Calculated properties

According to rigid-ion Morse (force field), BaSrTi2O6 (P4/mmm) (-0.8% uniaxial strain along [110]) has a cell volume per atom of 12 Å³/atom.
At the r²SCAN+D3(BJ) level, InSb shows a cell volume per atom of 34 Å³/atom. Experiment gives it a volume of 34.12 Å³/atom (diffraction).